When ordered Sr0.5Ca0.5Se3 [P-4] is calculated with HISS+SOC, the calculated smallest direct gap is 2.440 eV. When RbAlSiO4 [I-4] is calculated with GGA-PBEsol, the calculated smallest direct gap is 4.576 eV. When ordered In0.5Ga0.5P0.5Sb0.5 [R3m] is calculated with r2SCAN0, the calculated smallest direct gap is 0.523 eV. When SiGe5 [Imm2] is calculated with WC, the calculated smallest direct gap is 0.403 eV. We ran DD-PBE0 on CsNa2BiBr6 [R3] and found that its calculated smallest direct gap is 5.582 eV. When MgCd2S2Te [P3m1] is calculated with GW (G0W0@PBE), the calculated smallest direct gap is 0.791 eV. We ran LDA on magnesium hexafluorostannate [Fm-3m] and found that its calculated smallest direct gap is 4.904 eV. We ran SOGGA11-X on HgZnTe2 [P-4m2] (+1.5% biaxial strain in the (001) plane) and found that its calculated smallest direct gap is 2.478 eV. When ordered Ga0.25Al0.75As0.25Sb0.75 [R3m] (-1.5% [1-100] uniaxial strain) is calculated with r²SCAN, the calculated smallest direct gap is 0.567 eV. When beryllium monoxide [P42/mnm] is calculated with sX-LDA, the calculated smallest direct gap is 8.910 eV. In experiments on BeO (wurtzite, P63mc), the band gap is 10.6 eV. When Ba2TiPbO6 [Amm2] is calculated with HSE, the calculated smallest direct gap is 2.553 eV. When BaSr2CaO4 [Cmmm] is calculated with B3LYP, the calculated smallest direct gap is 4.722 eV. We ran HSE on Zn3SiGe2P6 [C2] and found that its calculated smallest direct gap is 1.292 eV. We ran DD-RSH-CAM on solid hydrogen peroxide (HO) (at 6 GPa) and found that its calculated smallest direct gap is 10.95 eV. When InScGaY2N5 [Cm] is calculated with BLYP, the calculated smallest direct gap is 2.074 eV. We ran HSE on Ba3Sr5Ge16 [Pm] (remark: doubtful: the cells may differ in a second way, such as a distortion that only some of them made, so their differences needn't come from the stated change) and found that its calculated smallest direct gap is 0.971 eV. When CdHgZn5S7 [R3m] is calculated with HSEsol, the calculated smallest direct gap is 1.843 eV. We ran HSE on chalcopyrite ZnSiAs2 [I-42d] (at 1.5 GPa) and found that its calculated smallest direct gap is 1.761 eV. Experiment gives ZnSiAs2 (I-42d) at ambient pressure a smallest direct gap of 2.12 eV (300 K, reflectance spectra). We ran BEEF-vdW on ordered Ga0.8Al0.2P0.8As0.2 [Imm2] (+0.8% (010) biaxial strain) and found that its calculated smallest direct gap is 1.253 eV. When ordered Mg0.5Zn0.5Se0.75Te0.25 [C2] (with the lattice vectors of Cd2Zn2Se3Te) is calculated with HSE, the calculated smallest direct gap is 2.564 eV. When Na2ThP2 [P-3m1] (+3% uniaxial strain along [0001]) is calculated with HSE, the calculated smallest direct gap is 2.256 eV. When LiBa2AgAs2 [P-6m2] is calculated with vdW-DF-cx, the calculated smallest direct gap is 0.527 eV. We ran r2SCAN0 on ordered Cd0.5Zn0.5S [R3m] (-1.6% [0001] uniaxial strain) and found that its calculated smallest direct gap is 3.459 eV. We ran r2SCANh on Sr3ZnN2O [P4/mmm] and found that its calculated smallest direct gap is 1.940 eV.